Computed values

Dy$_{2}$Eu$_{3}$Si$_{3}$ (Pnma, no. 62) by r2SCAN (remark: 4f moments left out; the magnetic order is undecided) => net magnetic moment μ 2.6 μB per atom
Cu$_{3}$Bi$_{2}$Cs$_{3}$S$_{6}$ (P2$_{1}$/c, no. 14) by r²SCANh => enthalpy of formation -0.8 eV per atom
Ni$_{2}$Cu$_{2}$KS$_{3}$ (P4mm, no. 99) by r2SCAN => cell volume per atom 17 A^3/atom
BaGe$_{2}$O$_{4}$ (P$\bar{1}$, no. 2) by r2SCAN => cell volume per atom 19 A^3/atom
Ti$_{6}$CN$_{2}$ (P4$_{2}$/mnm, no. 136) by r2SCAN => G 131 GPa, Young's modulus 326 GPa
Cs2BiCu3F11 (Cm) by r²SCAN+U => cell volume per atom 17 A^3/atom
Hf$_{2}$ScO$_{6}$ (P$\bar{6}$2m, no. 189) by r2SCAN => frequency of the softest optical mode at the Brillouin-zone center 88 cm-1, frequency of the highest optical mode at q = 0 neglecting LO–TO splitting 696 cm-1
zircon-type CrYO$_{4}$ by r²SCAN+U => ρ 4.31 g/cm^3, formation energy with respect to competing phases -8 meV atom⁻¹
SnV2O4 (P21/c) by r²SCAN+U+rVV10 => ρ 5.34 g/cm^3
HfSrAs$_{2}$ (R$\bar{3}$m, no. 166) by derived from r²SCAN and from the RPA on formation and cohesion (on r²SCAN's orbitals) => absolute difference between the RPA and DFT formation energies 0.11 eV per atom
VMnMgO$_{3}$ (P3m1, no. 156) by HSE06 => calculated direct band gap 2.66 eV
BiTi2O6 (P-1) by r²SCAN+rVV10 => cell volume per atom 11 A^3/atom
PtHg (P4/mmm) by a Pourbaix diagram (r²SCAN, with tabulated energies of ions and oxides) => dissolved plus gaseous atom fraction on an O- and H-free basis (pH = 1, E = 0.8 V) 0.00 %, volume ratio of oxygen-containing solid products to the parent phase at pH 1 and 0.8 V 0.0, energy above the Pourbaix hull at pH = 1 and E = 0.8 V 0.08 eV per atom
Mn2FeOsO6 (R3), (10-17) surface by r²SCAN+U (remark: may be polar) => specific surface energy 1.1 J m⁻²
La$_{2}$Si$_{2}$O$_{7}$ (C2/m, no. 12) by HSE06 => calculated direct band gap 6.33 eV, ρ 4.58 g/cm^3, formation energy with respect to competing phases 51 meV atom⁻¹ [measured: La2Si2O7 (type G (pseudo-orthorhombic, P21/n), P21/c): density 4.71 g/cm³ (powder, X-ray density)]
Sn$_{2}$OS$_{3}$ (C2/m, no. 12) by r²SCAN+rVV10 => ρ 4.78 g/cm^3, atomisation energy per atom 4.00 eV per atom
AlMnTa(130) surface (Cmcm, no. 63) by r2SCAN => work function 4.2 eV
InMoO$_{6}$ (C2/c, no. 15) by r²SCAN+rVV10 => enthalpy of formation -1.5 eV per atom
Mg2O (P-3m1) by r2SCAN => ρ 2.68 g/cm^3, formation energy with respect to competing phases 168 meV atom⁻¹, atomisation energy per atom 3.90 eV per atom, density of states at the Fermi level 0.17 per eV per atom
Ni9Ge (P4/mmm) by r2SCAN => cell volume per atom 11 A^3/atom
GaAuSiO$_{5}$ (P2$_{1}$/m, no. 11) by r2SCAN => enthalpy of formation -1.6 eV per atom
CoAg$_{2}$Ge$_{2}$Te$_{5}$ (P2$_{1}$, no. 4) by r²SCAN+rVV10 => cell volume per atom 25 A^3/atom
Ni8Sn (I4/mmm), double counting: fixed, bands: pbesol, kelvin: 600 by PBEsol+DMFT at 600 K with a fixed double counting, paramagnetic => E$_{g}$ (DMFT, paramagnetic) 0.0 eV, DFT+DMFT mass enhancement factor 1.90, linear specific-heat coefficient γ (DMFT, per f.u.) 76.9 mJ/(mol K²), largest screened local moment along one axis from paramagnetic DMFT 0.20 μ_B, maximum root-mean-square z component of the instantaneous local moment in DMFT 1.02 μ_B
Ga$_{4}$YN$_{5}$ (R3m, no. 160) by r2SCAN => enthalpy of formation -0.8 eV per atom